Computed values

C5N4 [I-43m]; HSE; calculated Eg^dir: 8.32 eV; ρ: 1.18 g/cm^3; energy relative to competing phases: 774 meV/atom
Ba₂La₂ZnW₂O₁₂ [R3̄]; HSE; calculated Eg^dir: 4.75 eV; vs experimental value: band gap 3.75 eV (powder, diffuse reflectance)
PbGe₃Se₄ [Pm]; HSE; calculated Eg^dir: 1.41 eV
BaCu₂O₂ [I4₁/amd]; HSEsol; calculated Eg^dir: 2.49 eV; calculated SOC-corrected band gap: 2.45 eV; ρ: 6.15 g/cm^3; energy relative to competing phases: -36 meV/atom
BaCaGe [Pnma]; HSE; calculated Eg^dir: 0.67 eV
MgPdF6 [R-3]; HSE; calculated Eg^dir: 4.22 eV; calculated SOC-corrected band gap: 4.22 eV
ordered Mg₀.₂Zn₀.₈Te [P3m1]; r2SCAN+rVV10; calculated Eg^dir: 1.83 eV
CuBC4N4 [P-43m]; HSE; calculated Eg^dir: 4.93 eV
LiRhGeO₄ [Imma]; HSE; calculated Eg^dir: 3.88 eV; calculated SOC-corrected band gap: 3.74 eV; ρ: 5.69 g/cm^3; energy relative to competing phases: -85 meV/atom; vs experimental value: LiRhGeO4 (spinel): density 5.55 g/cm³ (X-ray density)
full-Heusler Fe₂TiSi; HSE; calculated Eg^dir: 2.11 eV; vs experimental value: Fe2TiSi (full Heusler L2_1, Fm-3m): band gap 0.4 eV (film, 300 K, optical absorption)
NdScTe₃ [Cmcm]; HSE (remark: 4f levels left out); calculated Eg^dir: 0.83 eV
BeSiAsP [I212121]; HSE; calculated Eg^dir: 1.72 eV